Within HSE06, the (001) surface of HfZr5In6 [Immm] (6.6 Å film) is found to have a work function of 3.96 eV.

The (101) surface of Ir3Ge [I4/mcm] (6.6 Å film) was studied in r²SCAN, where its work function equals 4.94 eV.

Within HSE06, neutral v_Se in a sheet of La₂SeSTe₄ (32-atom cell) (remark: doubtful) is found to have a work function of 4.57 eV.

LaP$_2$Ru$_2$(101) [I4/mmm, No. 139] (slab thickness = 3.8 Å) was studied in vdW-DF-cx, where its work function equals 4.26 eV.

Within r²SCAN+rVV10, the (100) surface of NiSi [Pmmn] (8.8 Å film) is found to have a work function of 4.92 eV. In the lab, NiSi (Pnma) shows a work function of 4.84 eV (approximate value).

Mo$_6$VW$_5$(001) [Immm, No. 71] (slab thickness = 6.6 Å) was studied in HSE06, where its work function equals 4.87 eV.

Within LDA, a thin film exposing the (10-10) face of CaSn$_2$ (thickness ≈ 12 Å, Pb substituted for the outermost Sn) (remark: doubtful) is found to have a work function of 4.33 eV.

Mo$_3$Nb$_2$W$_6$(100) [C2/m, No. 12] (slab thickness = 14.2 Å) was studied in r²SCAN+SOC, where its work function equals 4.24 eV.

Cu$_3$Pd$_2$Y$_2$(100) [C2/m, No. 12] (slab thickness = 4.4 Å) was studied in GGA-PBEsol, where its work function equals 3.28 eV.

Within r²SCAN, the (110) surface of ThAu2In [Fm-3m] (5.0 Å film) is found to have a work function of 3.79 eV.

L12 MnPt$_3$(311) (slab thickness = 3.5 Å) was studied in LDA, where its work function equals 5.12 eV.

Within HSE06+D3(BJ), a two-dimensional (2D) nanosheet of NbSeTi [P4/nmm, No. 129] (1L) (remark: doubtful) is found to have a work function of 4.37 eV.

Within GGA-PBEsol, a (0001) film of Nb4W3 (about 13 Å thick ({111} on the underlying cubic axes), with Mo for the outermost W) is found to have a work function of 4.16 eV.

Within LDA, the (101) surface of PtAu5Ag4 [P4/mmm] (11.3 Å film) is found to have a work function of 4.95 eV.

Within r²SCAN, a neutral S vacancy (site 1 of 3) in a sheet of V2Sn2S3Se5 (36-atom cell) (remark: doubtful) is found to have a work function of 5.68 eV.

Within HSE06, Ag$_3$Au$_4$Sn$_2$(100) [C2/m, No. 12] (slab thickness = 13.1 Å) is found to have a work function of 4.31 eV.

The (001) surface of Ti2ZnO [Cmcm] (10.3 Å film) was studied in HSE12s, where its work function equals 3.65 eV.

The (010) surface of YSc2Hf3N6 [C2/m] (4.8 Å film) was studied in HSE06, where its work function equals 2.77 eV.

Cu$_2$GaMn(110) [Fm-3m, No. 225] (slab thickness = 4.1 Å) was studied in BEEF-vdW, where its work function equals 4.60 eV.

Al$_2$MoTi$_3$(11-20) [P-3m1, No. 164] (slab thickness = 8.9 Å) was studied in v2-sregTM, where its work function equals 4.64 eV.

A sheet of 1T-TaS2 [P-3m1] (5 layers) was studied in vdW-DF-cx, where its work function equals 5.23 eV. Experiment gives TaS2 (P-3m1) a work function of 5.2 eV.

Within GGA-PBEsol, Al$_4$MoRu(010) [Cmmm, No. 65] (slab thickness = 8.5 Å) is found to have a work function of 3.84 eV.

Within HISS, the (100) surface of Fe5Co3 [I4/mmm] (4.0 Å film) (remark: doubtful: the cells may be in different spin or electronic states, so their differences needn't come from the stated change) is found to have a work function of 4.36 eV.

Within GGA-PBEsol, a thin film exposing the (001) face of hafnium monosilicide (thickness ≈ 8 Å, Pt substituted for the outermost Hf) is found to have a work function of 4.89 eV.